DFT results

Hf2CuZnSi4 (space group P-4m2) by PBEsol → volume 15.0 Å³ per atom
CoNiSi2 (space group No. 31), -1% biaxial strain in the (100) plane by PET-OMAD-S (machine-learned potential) → volume 11.6 Å³ per atom
KScN2I2 (space group No. 127) by PBEsol → volume 29.7 Å³ per atom
YVO4 (space group I41/amd) by PBE+U → volume 13.8 Å³ per atom; vs lab value: volume 13.28 Å³/atom (diffraction)
GeSi3 (space group No. 12), -1.5% uniaxial strain along [100] by MACE-MPA-0 (machine-learned potential) → volume 20.9 Å³ per atom
zinc oxide (ZnO) (space group No. 136) by PBE → volume 13.0 Å³ per atom; vs lab value: ZnO (P63mc): volume 11.90 Å³/atom (293 K, diffraction)
iron (Fe) (space group No. 139), -1.6% uniaxial strain along [100] by PBE → volume 10.6 Å³ per atom; vs lab value: unstrained Fe (Im-3m): volume 11.70 Å³/atom (8 K, diffraction)
NaInPI (space group No. 160) by PBE → volume 28.9 Å³ per atom
ZnGeO2 (space group Cm) by vdW-DF-cx → volume 12.4 Å³ per atom
LuAuPF (space group No. 160) by PBE → volume 17.2 Å³ per atom
HfSi2GeO8 (space group No. 6) by PBEsol → volume 13.9 Å³ per atom
GeSi9 (space group No. 160), -1.5% biaxial strain in the (0001) plane by GFN1-xTB (tight binding) → volume 21.7 Å³ per atom
Mn3Al (space group No. 139) by PET-OMat-S (machine-learned potential) → volume 12.5 Å³ per atom
Eu3MnTa2O9 (space group No. 164) by PBE+U → volume 13.7 Å³ per atom
BeLa3PS4 (space group No. 215), +3.6% biaxial strain in the (111) plane by PBEsol → volume 25.9 Å³ per atom
HfZr3O8 (space group No. 115), +0.8% biaxial strain in the (001) plane by PBE → volume 11.6 Å³ per atom
TaTiNb2Cu4 (space group P4mm), at 4 GPa by PBEsol → volume 14.3 Å³ per atom
NbSi3C3Sn (space group No. 156) by rev-vdW-DF2 → volume 13.4 Å³ per atom
CoNiB2 (space group No. 31) by PBEsol → volume 7.7 Å³ per atom
magnesioferrite (magnesium ferrite) by PBE (remark: not the ground state) → volume 11.1 Å³ per atom; vs lab value: volume 10.43 Å³/atom (diffraction)
PbHgTe2 (space group No. 156) by PBE+D3 → volume 40.9 Å³ per atom
CdZn2O3 (space group No. 156), +1% biaxial strain in the (0001) plane by PBE → volume 13.9 Å³ per atom
Sr2ZrSnO6 (space group No. 87) by PBEsol → volume 13.4 Å³ per atom
HfSnGe2O8 (space group No. 10) by PBE → volume 11.3 Å³ per atom
Pb2SbTaO6 (space group Amm2) by MACE-MPA-0 (machine-learned potential) (remark: doubtful: it relaxed to a cell whose proportions differ from the given one's by over 8%) → volume 17.5 Å³ per atom
MgZn4O5 (space group P3m1), +2% uniaxial strain along [1-100] by PBEsol → volume 11.9 Å³ per atom
HfWO5 (space group No. 31), at 4 GPa by PET-MAD-S 1.6 (machine-learned potential) → volume 13.9 Å³ per atom
K2PbSnF6 (space group No. 123) by PET-MAD-S 1.6 (machine-learned potential) → volume 21.0 Å³ per atom
SnGe (space group No. 8), -1% biaxial strain in the (001) plane by PBE → volume 23.8 Å³ per atom
C7Si5 (space group No. 156) by SevenNet-l3i5 (machine-learned potential) → volume 9.6 Å³ per atom
MoTaTe4 (space group No. 187) by rev-vdW-DF2 → volume 26.1 Å³ per atom
CsNiP3O9 (space group No. 188) by PBE+U → volume 14.7 Å³ per atom